First-principles data

tetragonal Bi₄Sb in I4/mmm / PBEsol / DOS within ~0.2 eV of E_F 0.653 states/eV per atom
orthorhombic Cu₃CS in Amm2 / WC / DOS within ~0.2 eV of E_F 0.529 states/eV per atom
tetragonal Sr₂MnFeO₆ in P4/mmm, +2.25% shear, axes [110] and [001] / r2SCAN+rVV10 / DOS within ~0.2 eV of E_F 0.091 states/eV per atom / near-E_F spin polarization 64.11 % / largest on-site spin moment 3.278 μ_B
NiAs-type PtSn in P63/mmc, -1.5% uniaxial strain along [0001] / r2SCAN / DOS within ~0.2 eV of E_F 0.346 states/eV per atom / average electron speed at the Fermi level 10.64 10⁵ m/s / energy relative to the unstrained structure 4.050 meV per atom / uniaxial stress (tension positive) -4.135 GPa
InSbTe3 in Amm2 / LDA (remark: doubtful) / DOS within ~0.2 eV of E_F 0.230 states/eV per atom
VPBr, nanosheet / PBE / DOS within ~0.2 eV of E_F 0.855 states/eV per atom / near-E_F spin polarization -26.48 % / largest on-site spin moment 0.227 μ_B
D03-ordered Fe₃Al / PBE / DOS within ~0.2 eV of E_F 0.888 states/eV per atom / average electron speed at the Fermi level 2.528 10⁵ m/s / near-E_F spin polarization -50.18 % / largest on-site spin moment 2.365 μ_B [expt.: ordered moment 2.14 μB (D03, for Fe, the other Fe site, not Fe1)]
V3Ga in Cmmm / PBEsol / DOS within ~0.2 eV of E_F 1.095 states/eV per atom / average electron speed at the Fermi level 3.006 10⁵ m/s
tetragonal CaMnPb₂ in I4/mmm, in the SrMnPb₂ lattice / PBEsol / DOS within ~0.2 eV of E_F 0.758 states/eV per atom / near-E_F spin polarization -15.46 % / largest on-site spin moment 3.967 μ_B
hexagonal close-packed Ni / PBEsol / DOS within ~0.2 eV of E_F 1.947 states/eV per atom / average electron speed at the Fermi level 2.212 10⁵ m/s / near-E_F spin polarization -83.20 % / largest on-site spin moment 0.639 μ_B [expt.: Ni (Fm-3m): ordered moment 0.62 μB (for Ni, neutron scattering)]
trigonal Au₂PdIn in P3m1 / LDA / DOS within ~0.2 eV of E_F 0.363 states/eV per atom
hexagonal WHfTe₄ in P6̄m2 / rev-vdW-DF2 / DOS within ~0.2 eV of E_F 0.301 states/eV per atom
L12 LaPd₃ in Pm3̄m, biaxially strained by -3% in the (001) plane / LDA (VWN) (remark: doubtful) / DOS within ~0.2 eV of E_F 0.250 states/eV per atom
Mo2GaC MAX phase in P63/mmc, -2.4% biaxial strain in the (0001) plane / LDA (VWN) / DOS within ~0.2 eV of E_F 0.562 states/eV per atom
hexagonal Zr₆CoGa₂ in P6̄2m / PBEsol / DOS within ~0.2 eV of E_F 1.134 states/eV per atom
tetragonal CsMn₂B₂ in I4/mmm / BLYP / DOS within ~0.2 eV of E_F 0.468 states/eV per atom / near-E_F spin polarization -15.33 % / largest on-site spin moment 1.994 μ_B
Mo2Ru2CN3 in P3m1 / TPSS / DOS within ~0.2 eV of E_F 0.830 states/eV per atom
WSeO₆, nanosheet / PBE / DOS within ~0.2 eV of E_F 0.255 states/eV per atom
orthorhombic ordered Nb₀.₂₅Ta₀.₇₅Si in Pmmm, at p = 5 GPa / LDA / DOS within ~0.2 eV of E_F 0.412 states/eV per atom
SnSeTe, sheet / PBE / DOS within ~0.2 eV of E_F 0.631 states/eV per atom
Zr₂SnC MAX phase / r2SCAN / DOS within ~0.2 eV of E_F 0.379 states/eV per atom
rhombohedral SrSm in R3̄m / PBE / DOS within ~0.2 eV of E_F 4.500 states/eV per atom / average electron speed at the Fermi level 0.873 10⁵ m/s / near-E_F spin polarization 80.01 % / largest on-site spin moment 5.685 μ_B
orthorhombic TaV₂MoSi₄ in Pmmm, at p = 4 GPa / PBEsol / DOS within ~0.2 eV of E_F 0.637 states/eV per atom
orthorhombic Mn₂GaSi in Pmn2₁, FM state / r2SCAN / DOS within ~0.2 eV of E_F 0.403 states/eV per atom / near-E_F spin polarization -13.60 % / largest on-site spin moment 2.981 μ_B